PBE0 run on K2RbBiI6 in Fm-3m, No. 225 finished: calculated bandgap = 4.3 eV
PBE run on YRu3Si2 in P6/mmm, No. 191, lattice fixed to that of YRu3Al2 finished: magnetization M = 0.0 μ_B/atom
LDA run on TaMo3S5Se3 in P3m1, No. 156 (remark: doubtful) finished: magnetization M = 0.0 μ_B/atom
MACE-MPA-0 (machine-learned potential) run on BaCaTi2O6 in P4mm, No. 99 finished: stiffness matrix element C11 = 263.2 GPa, stiffness matrix element C12 = 124.4 GPa, stiffness matrix element C13 = 79.16 GPa, stiffness matrix element C33 = 52.21 GPa, stiffness matrix element C44 = -253.5 GPa
PET-OMAD-S (machine-learned potential) run on HfZrTi2N4 in Cmmm, No. 65 finished: bulk modulus B_0 = 265 GPa
PBE run on rocksalt magnesium sulfide finished: static ε_r = 16; vs measured: static permittivity 11 (rock salt)
PET-OMAD-S+D3(BJ) (machine-learned potential) run on InTaCl8 in P2, No. 3 finished: mean atomic volume = 25 Å3/atom
r2SCAN run on YSc4Al2N7 in I4mm, No. 107, -2.4% (100) biaxial strain finished: mean atomic volume = 11 Å3/atom
GFN1-xTB (tight binding) run on Ga2PAs in Cm, No. 8, -3% (100) biaxial strain finished: ΔE vs. the undeformed cell = 17.21 meV per atom, average in-plane stress (tensile positive) = -4.064 GPa
rSCAN run on TiWN2 in Pmm2, No. 25 finished: enthalpy of formation = -1.2 eV per atom
PBEsol run on beta-silicon nitride, -2% (0001) biaxial strain (remark: doubtful) finished: CBM effective mass = 0.49 m₀; vs measured: Si3N4 (amorphous): electron mass 0.5 m_e (film, approximate value)
PBE+U run on MnBi2Te4, 2D sheet finished: electron affinity = 3.9 eV
vdW-DF run on Pb4Sn3Se7 in R-3m, No. 166, -2% (0001) biaxial strain finished: ΔE vs. the undeformed cell = 5.697 meV per atom, average in-plane stress (tensile positive) = -1.484 GPa
LDA run on L12 Cu3Ag (remark: doubtful) finished: average Fermi velocity = 8.591 10⁵ m/s
MACE-MPA-0 (machine-learned potential) run on PbGe5 in P3m1, No. 156 finished: mean atomic volume = 26 Å3/atom
PBE+U run on LiNiZr2F11 in C2/m, No. 12 finished: magnetization M = 0.1 μ_B/atom
PBE run on monoclinic hafnium oxide in P21/c, No. 14 (remark: doubtful: it includes the strain energy of another functional's geometry) finished: ΔE (vs. Pca21 phase) = -26.92 meV per atom
PBEsol run on rocksalt cesium bromide in Fm-3m, No. 225, P = 3 GPa finished: a = 6.824 Å, mass density = 4.447 g cm⁻³, average nearest-neighbor distance = 3.412 Å, shortest Cs–neighbor distance in the first coordination shell = 3.412 Å, longest Cs–X distance (X = first-shell neighbor) = 3.412 Å, volume strain ε_V = -14.54 %; vs measured: CsBr (Pm-3m) at ambient pressure: density 4.43 g/cm³ (initial density of shock specimen); CsBr (β, rock-salt, Fm-3m) at ambient pressure: a = 7.23 Å
PBEsol run on orthorhombic dimolybdenum carbide, P = 7.5 GPa finished: average DOS within approximately ±0.4 eV of the Fermi level = 0.546 states/eV per atom
PBEsol run on Li6In5Sn in P3m1, No. 156 (remark: doubtful: it includes the strain energy of another functional's geometry) finished: enthalpy of formation = -0.3 eV per atom
HSE06@PBE run on GeSb2S4, sheet (remark: doubtful) finished: valence band maximum below the vacuum level = 6.1 eV
r2SCAN run on LaBiAl2O6 in P-3m1 finished: calculated E_g^dir = 3.001 eV
PBEsol run on Hf3Zr2C5 in R-3m, No. 166, +2% uniaxial deformation along [0001] finished: a = 3.261 Å, unit-cell parameter c = 40.91 Å, mass density = 10.28 g cm⁻³, average nearest-neighbor distance = 2.321 Å, shortest Zr–neighbor distance in the first coordination shell = 2.336 Å, longest Zr–X distance (X = first-shell neighbor) = 2.340 Å
r2SCAN+rVV10 run on AlBNSb in P3m1, on the lattice of AlBNAs (remark: doubtful) finished: average Fermi velocity = 9.103 10⁵ m/s
revTPSS run on Rh2Cu3Al3 in P-6m2, No. 187 finished: average DOS within approximately ±0.2 eV of the Fermi level = 0.443 states/eV per atom
PBEsol run on SnCSe4 in C2/m, No. 12 finished: average DOS within approximately ±0.4 eV of the Fermi level = 0.386 states/eV per atom
PBEsol run on tantalum diselenide, 2D sheet finished: electron work function = 4.7 eV
r2SCAN+D3(BJ) run on WMoSe2Te2 in P-6m2 finished: bulk modulus B_0 = 47 GPa
HSE06@PBE run on zincblende indium phosphide, +1% (001) biaxial strain finished: calculated bandgap = 1.0 eV; vs measured: unstrained InP (F-43m): band gap 1.41 eV (direct)
GLLB-SC run on Li5SbO5 in C2/m, No. 12, -1.5% uniaxial deformation along [001] finished: calculated bandgap = 5.7 eV
PET-OMat-S (machine-learned potential) run on Ti3SiO8 in P2/m, No. 10 finished: mean atomic volume = 10 Å3/atom
PBE run on zinc-blende GaN in F-43m finished: isotropic Poisson ratio (VRH) = 0.248, Vickers hardness (empirical model) = 15.59 GPa, longitudinal sound velocity v_l (polycrystalline) = 7.225 km s⁻¹, transverse sound velocity v_t of the polycrystalline aggregate = 4.181 km s⁻¹, elastic-constant Debye temperature T_D = 607.4 K; vs measured: Knoop hardness 1830 kgf/mm² (zincblende); GaN (P63mc): Poisson's ratio 0.18 (single crystal, 298 K), longitudinal speed of sound 7.799 km/s (single crystal, average of measured single-crystal elastic constants), transverse speed of sound 4.444 km/s (single crystal, average of measured single-crystal elastic constants); GaN (wurtzite, P63mc): Debye temperature 600 K